Computed values

According to HSE06+D3, bismuth diselenide (space group C2/m) has a V/N of 28 Å³ per atom.
At the r2SCAN level, Ni3SnP6 (space group Pmma) shows a V/N of 15 Å³ per atom.
According to HSE06+D3, Au2Lu2Ba3O5 (space group I4/mmm) has a V/N of 19 Å³ per atom.
According to r2SCAN+U, K2UCmO6 (space group I4/mmm) has a V/N of 16 Å³ per atom.
At the HSE06+D3 level, barium tin tetrafluoride (space group P4/nmm) shows a V/N of 17 Å³ per atom.
At the PBE level, Al2RhLu2 (space group Immm) shows a V/N of 20 Å³ per atom.
According to r2SCAN, HfTaN2 (space group R-3m) has a V/N of 11 Å³ per atom.
At the r2SCAN level, diboron trioxide (space group Cc) shows a V/N of 7 Å³ per atom. When B2O3 (P3121) is measured, the volume is 9.05 Å³/atom (diffraction).
According to r2SCAN+U, NbMnCsO4 (space group I-4) has a V/N of 23 Å³ per atom.
At the r2SCAN level, FeCa6N5 (space group P6_3/mcm) shows a V/N of 17 Å³ per atom.
According to r2SCAN, Cd4CaLi2P4 (space group R-3m) has a V/N of 21 Å³ per atom.
According to r2SCAN+U+rVV10, ferric fluoride (space group Fd-3m) has a V/N of 17 Å³ per atom. When FeF3 (Fd-3m) is measured, the volume is 17.20 Å³/atom (diffraction).
At the r2SCAN level, InAu2Ca3 (space group Cmmm) shows a V/N of 25 Å³ per atom.
According to r2SCAN, Ta2Be17 (space group R-3m) has a V/N of 9 Å³ per atom.
At the r2SCAN+rVV10 level, MoUO4 (space group P2/c) shows a V/N of 13 Å³ per atom.
According to r2SCAN, PbMnMg (space group P4/nmm) has a V/N of 22 Å³ per atom.